GGA-PBEsol run on rhombohedral Sn₂PdAg₅ (space group No. 160) finished: density = 10.32 g/cm³, mean distance to the nearest neighbour = 2.812 Å, lattice constant a = 4.646 Å, lattice constant c = 22.81 Å, mean distance from the Pd site to its 8 nearest neighbours = 2.822 Å
r2SCAN+rVV10 run on monoclinic GeSSe (space group No. 6) finished: density = 4.760 g/cm³, mean distance to the nearest neighbour = 2.457 Å, lattice constant a = 6.065 Å, lattice constant b = 3.507 Å, lattice constant c = 12.05 Å, β of the conventional cell = 90.26 ° [measured: GeSSe (α): density = 4 g/cm³]
r²SCAN run on tetragonal Al₅Mo₄Ir (space group No. 123) finished: density = 7.897 g/cm³, mean distance to the nearest neighbour = 2.688 Å, lattice constant a = 2.733 Å, lattice constant c = 20.02 Å, mean distance from the Mo site to its 8 nearest neighbours = 2.779 Å
r²SCAN run on cubic perovskite BiFeO₃ (remark: not the ground state) finished: density = 8.794 g/cm³, mean distance to the nearest neighbour = 2.109 Å, lattice constant a = 3.895 Å, mean distance from the Fe site to its 6 nearest neighbours = 1.947 Å [measured: BiFeO3 (R3c): density = 8.4 g/cm³]
r²SCAN run on monoclinic Na₆Si₂O₇ (space group No. 12) finished: density = 2.409 g/cm³, mean distance to the nearest neighbour = 1.869 Å, lattice constant a = 12.49 Å, lattice constant b = 9.898 Å, lattice constant c = 10.73 Å, β of the conventional cell = 107.5 °
r²SCAN run on monoclinic NaSbS₂, started as P-1 finished: density = 3.597 g/cm³, mean distance to the nearest neighbour = 2.571 Å, lattice constant a = 8.252 Å, lattice constant b = 8.280 Å, lattice constant c = 6.855 Å, β of the conventional cell = 124.6 ° [measured: a = 8.232, b = 8.252, c = 6.836 Å (on the paper's own axes); NaSbS2 (β, NaCl type, high-temperature modification, Fm-3m): density = 3.54 g/cm³ (directly measured, not X-ray density)]
r²SCAN run on CsCl-type YSb finished: density = 6.361 g/cm³, mean distance to the nearest neighbour = 3.293 Å, lattice constant a = 3.803 Å, mean distance from the Y site to its 8 nearest neighbours = 3.293 Å [measured: YSb (cubic, Fm-3m): density = 5.97 g/cm³]
r²SCAN run on orthorhombic CuRhNb₄ (space group No. 65) finished: density = 9.009 g/cm³, mean distance to the nearest neighbour = 2.745 Å, lattice constant a = 4.606 Å, lattice constant b = 9.114 Å, lattice constant c = 4.725 Å, mean distance from the Nb site to its 13 nearest neighbours = 2.944 Å
r²SCAN run on monoclinic Ca₄Zn₂As₂BiSb (space group No. 8) finished: density = 4.829 g/cm³, mean distance to the nearest neighbour = 2.766 Å, lattice constant a = 16.09 Å, lattice constant b = 4.352 Å, lattice constant c = 7.579 Å, β of the conventional cell = 90.39 °
HSE run on orthorhombic BiCa₈PTe₄Br₂ (space group No. 21) finished: density = 4.119 g/cm³, mean distance to the nearest neighbour = 3.032 Å, lattice constant a = 8.904 Å, lattice constant b = 12.51 Å, lattice constant c = 8.909 Å, mean distance from the P site to its 6 nearest neighbours = 2.919 Å
GGA-PBEsol run on IrNi3Co6Al2 (space group P3m1) finished: density = 9.604 g/cm³, mean distance to the nearest neighbour = 2.374 Å, lattice constant a = 3.983 Å, lattice constant c = 9.765 Å, mean distance from the Co site to its first shell of neighbours = 2.583 Å
r²SCAN run on In2Ga2N2AsSb (space group C2) finished: density = 6.257 g/cm³, mean distance to the nearest neighbour = 2.196 Å, lattice constant a = 7.668 Å, lattice constant b = 10.66 Å, lattice constant c = 5.314 Å, β of the conventional cell = 133.5 °
r²SCAN run on rhombohedral SnCdCl₆ (space group No. 148) finished: density = 3.688 g/cm³, mean distance to the nearest neighbour = 2.482 Å, lattice constant a = 6.313 Å, lattice constant c = 17.37 Å, mean distance from the Sn site to its 6 nearest neighbours = 2.458 Å
r²SCAN run on trigonal PbHg₅S₃Se₃ (space group No. 156) finished: density = 7.301 g/cm³, mean distance to the nearest neighbour = 2.637 Å, lattice constant a = 4.295 Å, lattice constant c = 21.98 Å, mean distance from the Pb site to its 4 nearest neighbours = 2.927 Å
GGA-PBEsol run on orthorhombic Ni₂ZrCoSi₄ (space group No. 25) finished: density = 6.189 g/cm³, mean distance to the nearest neighbour = 2.377 Å, lattice constant a = 2.979 Å, lattice constant b = 3.213 Å, lattice constant c = 10.65 Å, mean distance from the Zr site to its 10 nearest neighbours = 2.864 Å
r²SCAN run on tetragonal CdZnHfMg (space group No. 139) finished: density = 8.306 g/cm³, mean distance to the nearest neighbour = 2.878 Å, lattice constant a = 9.219 Å, lattice constant c = 7.161 Å
r²SCAN run on Ti2Ta2Ru2Co3Ni3 (space group Cm) finished: density = 10.77 g/cm³, mean distance to the nearest neighbour = 2.454 Å, lattice constant a = 8.181 Å, lattice constant b = 4.736 Å, lattice constant c = 8.501 Å, β of the conventional cell = 108.6 °
r²SCAN run on tetragonal CrTi₄N₄ (space group No. 87) finished: density = 5.401 g/cm³, mean distance to the nearest neighbour = 2.016 Å, lattice constant a = 6.591 Å, lattice constant c = 4.239 Å, mean distance from the Cr site to its 4 nearest neighbours = 2.067 Å
r²SCAN run on HfRhPb (space group Pnma) finished: density = 13.38 g/cm³, mean distance to the nearest neighbour = 2.749 Å, lattice constant a = 6.951 Å, lattice constant b = 4.265 Å, lattice constant c = 8.181 Å, mean distance from the Pb site to its 9 nearest neighbours = 2.944 Å
r²SCAN run on CrMn2Fe (space group Fm-3m) (remark: doubtful) finished: density = 7.202 g/cm³, mean distance to the nearest neighbour = 2.536 Å, lattice constant a = 5.856 Å, mean distance from the Fe site to its 8 nearest neighbours = 2.536 Å
r²SCAN run on Cu2ScAlSe4 (space group Aem2) finished: density = 4.660 g/cm³, mean distance to the nearest neighbour = 2.416 Å, lattice constant a = 7.925 Å, lattice constant b = 8.096 Å, lattice constant c = 11.44 Å, mean distance from the Sc site to its 4 nearest neighbours = 2.580 Å
r²SCAN run on V3Re2Al (space group P4/mmm) finished: density = 10.92 g/cm³, mean distance to the nearest neighbour = 2.604 Å, lattice constant a = 3.058 Å, lattice constant c = 8.983 Å, mean distance from the Re site to its 14 nearest neighbours = 2.793 Å
r²SCAN run on pyrochlore Sn₂Bi₂O₇, -1% uniaxial strain along [110] finished: density = 8.500 g/cm³, mean distance to the nearest neighbour = 2.127 Å, shortest distance from Sn to its first shell of neighbours = 2.055 Å, longest distance from Sn to its first shell of neighbours = 2.074 Å, mean transverse strain = 0.308 %
r²SCAN run on tetragonal TaSiC₂ (space group No. 115) finished: density = 7.841 g/cm³, mean distance to the nearest neighbour = 1.968 Å, lattice constant a = 3.221 Å, lattice constant c = 4.757 Å, mean distance from the Ta site to its 4 nearest neighbours = 2.077 Å
HSE06+D3 run on triclinic C₇H₈O₂Te (space group No. 2) finished: density = 2.109 g/cm³, mean distance to the nearest neighbour = 1.201 Å, lattice constant a = 7.899 Å, lattice constant b = 8.032 Å, lattice constant c = 8.068 Å, mean distance from the Te site to its 2 nearest neighbours = 2.047 Å
HSE run on Sr4As2ClBr (space group P1) finished: density = 3.929 g/cm³, mean distance to the nearest neighbour = 3.119 Å, lattice constant a = 8.993 Å, lattice constant b = 8.992 Å, lattice constant c = 11.93 Å
r²SCAN run on monoclinic Zr₃GeP (space group No. 8), Cm order with 50% unlike pairs finished: density = 6.202 g/cm³, mean distance to the nearest neighbour = 2.561 Å, lattice constant a = 7.424 Å, lattice constant b = 18.87 Å, lattice constant c = 6.064 Å, β of the conventional cell = 107.9 °
r2SCAN+D3(BJ) run on rhombohedral GaAgSTe (space group No. 160) finished: density = 6.004 g/cm³, lattice constant a = 3.991 Å
r²SCAN run on tetragonal Ni₂Sr₂GeSi (space group No. 99) finished: density = 4.543 g/cm³, mean distance to the nearest neighbour = 2.604 Å, lattice constant a = 4.034 Å, lattice constant c = 8.834 Å, mean distance from the Ni site to its 4 nearest neighbours = 2.316 Å
GGA-PBEsol run on UCoGa5 (space group P4/mmm) finished: density = 9.312 g/cm³, mean distance to the nearest neighbour = 2.579 Å, lattice constant a = 4.179 Å, lattice constant c = 6.593 Å, mean distance from the Co site to its 8 nearest neighbours = 2.449 Å [measured: density = 8.88 g/cm³ (HoGa5Co type, single crystal, X-ray density, X-ray diffraction), a = 4.236, c = 6.728 Å (HoCoGa5 type, diffraction)]
rev-vdW-DF2 run on orthorhombic AgSbS₂ (space group No. 28) finished: density = 5.591 g/cm³, mean distance to the nearest neighbour = 2.503 Å, lattice constant a = 5.489 Å, lattice constant b = 5.503 Å, lattice constant c = 5.777 Å, mean distance from the S site to its first shell of neighbours = 2.617 Å [measured: AgSbS2 (phase not stated): density = 5.2 g/cm³]
HSE run on K2SCl4Br2 (space group I4/mmm) finished: density = 2.689 g/cm³, mean distance to the nearest neighbour = 2.616 Å, lattice constant a = 7.104 Å, lattice constant c = 10.08 Å, mean distance from the K site to its 12 nearest neighbours = 3.560 Å